Computed values

At the DFT-r2SCAN level, neutral V_Hf in HfTiO4 (P-421m) (24-atom supercell) shows a net spin moment of the cell of 4 μB and a largest spin moment on one atom of 0.829 μB.

At the DFT-PBEsol level, Hf substituting for Zr in ZrSiC2 (R3m) (1 in 7) shows a lattice constant a of 3.286 Å, a lattice constant c of 16.86 Å, a mean distance from the doped site to its 4 nearest neighbours of 2.126 Å and a change in volume per atom of -0.216 %.

According to GFN1-xTB (tight binding), a neutral Ru interstitial in Ru (Fm-3m) (27-atom cell, from the pure elements) has a formation energy of 6.66 eV.

At the DFT-PBE level, a (010)-oriented surface of ScGaAlN3 (Imm2) (4.4 Å slab) shows a theoretical band gap of 1.83 eV.

According to DFT-r2SCAN, Ta3W3C5 (Cm) has a mean distance from Ta to its 5 nearest neighbours of 2.212 Å.

At the PET-MAD-S 1.6 (machine-learned potential) level, a (100)-oriented surface of FeB-type HfSi (Pnma) (6.8 Å slab) shows a surface energy of 2.76 J/m².

According to SevenNet-0 (machine-learned potential), SrPbF4 (R-3m) has a bulk modulus of 62 GPa.

At the DFT (LDA) level, the (10-10) surface of IrPt (R-3m) (5.5 Å film) shows a work function of 5.67 eV.

According to RPBE, As_Se in CdCr2Se4 (I41/amd) (1 out of 16) has a theoretical widest gap near the Fermi level of 0.251 eV and a theoretical gap between filled and empty levels of 0.000 eV. When undoped CdCr2Se4 (spinel, Fd-3m) is measured, the optical gap is 1.32 eV (absorption edge).

According to DFT (LDA), B_Si (site 2 of 2) in Ge6Si (Cm) (1 out of 6) (remark: doubtful: it includes the strain energy of another functional's geometry) has a substitution energy of 0.72 eV.

According to DFT-r2SCAN, Cl_S (site 1 of 3) in Cd5S3Se2 (R3m) (x_Cl = 16.7%) (remark: doubtful) has a net spin moment of the cell of 0.167 μB and a largest spin moment on one atom of 0.042 μB.

According to DFT-PBEsol, a (11-20)-oriented surface of Mg3ZnO4 (R-3m) (6.0 Å slab) has an ionization potential of 4.83 eV.

At the SevenNet-0 (machine-learned potential) level, neutral V_Te (site 3 of 3) in Hg4SeTe3 (R3m) (32-atom simulation cell, with respect to the elemental phases) shows a formation energy of 0.83 eV.

According to r2SCAN+SOC, Cl_C in Hf2CN (P-1) (1 out of 8) has a density of states within about 0.4 eV of the Fermi level of 0.241 states/eV per atom.

According to optB88-vdW, W3GeSi5 (Fmm2) (remark: doubtful) has a density of states within about 0.2 eV of the Fermi level of 0.095 states/eV per atom.

According to DFT (LDA), GeBi2Se2Te2 (R3m) has a theoretical band gap of 0.21 eV.

At the PET-MAD-S 1.6 (machine-learned potential) level, Zn5S3Se2 (R3m) shows a volume of 20.8 Å³ per atom.

According to DFT-PBEsol, a (100)-oriented surface of epsilon-Au3In (9.4 Å slab) has a work function of 4.93 eV.

At the SevenNet-l3i5+D3(BJ) (machine-learned potential) level, GeSi2N4 (Pm) shows a formation energy of -0.88 eV per atom.

According to PW91, a (100)-oriented surface of HfO2 (Pca21) (7.9 Å slab) has an electron affinity of 2.90 eV. In the lab, HfO2 (phase not stated) shows an electron affinity of 2.5 eV.

At the HSE03 level, a nanosheet of orthorhombic GeS (Pnma) (1 layer thick) shows a theoretical smallest direct gap of 2.260 eV. Measurements on bulk GeS (Pnma) find a smallest direct gap of 1.6 eV (single crystal, room-temperature absorption).

According to DFT (LDA), a sheet of rhombohedral Bi2Se3 (R-3m) (2 layers) has a cleavage energy of 0.33 J/m².

At the DFT-PBEsol level, a nanosheet of Sb2SeTe2 (remark: doubtful) shows an electron affinity of 4.68 eV.

At the PET-MAD-S 1.6+D3(BJ) (machine-learned potential) level, Zn2PBr (P3m1) shows a lowest optical phonon at the zone centre (negative if imaginary) of 53.95 cm⁻¹.